Calculated properties

* Ag-Cu-Sn compound AgCu2Sn (R-3m), at p = 3 GPa: LDA (VWN) mean density of states in a window of roughly ±0.2 eV centred on E_F 0.230 states/eV per atom
* ordered GaP0.8Sb0.2 (Imm2): HSE06@PBE calculated energy band gap 1.23 eV
* Cs3TaO8 (I-42m): LDA calculated energy band gap 3.43 eV
* CsRbBiTlCl6 (F-43m): rev-vdW-DF2 formation enthalpy -1.56 eV per atom
* ZrPtP2I2 (Pm): PBE+D3(BJ) mean distance between the I site and its first-shell neighbors 3.045 angstrom
* ZrMo3N4 (P-3m1): r2SCAN volume per atom 10.5 Å³/atom
* chromium carbide CrC2 (P6/mmm), in the CrB2 lattice: RPBE calculated energy band gap 0.00 eV
* rock-salt InN: WC volume per atom 12.6 Å³/atom; vs measured: InN (P63mc): volume 15.39 Å³/atom (diffraction)
* GaAl3PAs3 (R3m), +1% biaxial strain parallel to (0001): PET-MAD-S 1.6 (machine-learned potential) volume per atom 22.6 Å³/atom
* andalusite (Al2SiO5), -2.25% biaxial strain parallel to (001): mBJ electron effective mass 0.49 m_e
* HfZrCN (R3m), -2.4% biaxial strain parallel to (0001): MACE-MPA-0 (machine-learned potential) volume per atom 11.9 Å³/atom
* manganese tin carbide Mn3SnC (R-3m): MACE-MPA-0 (machine-learned potential) (remark: doubtful) volume per atom 12.4 Å³/atom
* ordered Si0.5Ge0.5 (Pmna), -2% biaxial strain parallel to (001): PET-MAD-S 1.6 (machine-learned potential) lowest zone-center optical phonon frequency (negative if imaginary) 81.35 cm⁻¹
* Mn-Co-Ni compound MnCoNi6 (P4/mmm): vdW-DF-C09 (remark: doubtful: it includes the strain energy of another functional's geometry) formation enthalpy -0.02 eV per atom
* cadmium indium tin oxide CdIn2SnO6 (P-6m2): SevenNet-l3i5 (machine-learned potential) volume per atom 14.3 Å³/atom
* vanadium cobalt silicide VCo2Si6 (P-3m1): MACE-MPA-0 (machine-learned potential) elastic stiffness constant C44 86.64 GPa, Poisson's ratio (Voigt–Reuss–Hill average) 0.301, longitudinal sound speed in the polycrystalline material 6.895 km/s, v_t (polycrystal) 3.682 km/s, Debye temperature from elastic constants 511.7 K